Calculated properties

vdW-DF3-opt2 predicts that B2Se2S (space group Cmcm) has a volume per atom of 19.8 Å^3/atom.
rev-vdW-DF2 predicts that GeAs₄Te₇ (space group P3m1) has a volume per atom of 28.0 Å^3/atom.
When KCoO2 (P4/nmm) is measured, the volume is 14.36 Å³/atom (diffraction). r2SCAN+U predicts that KCoO₂ (space group P4/nmm) has a volume per atom of 14.3 Å^3/atom.
r2SCAN gives YMgAl (space group F-43m) a volume per atom of 27.0 Å^3/atom.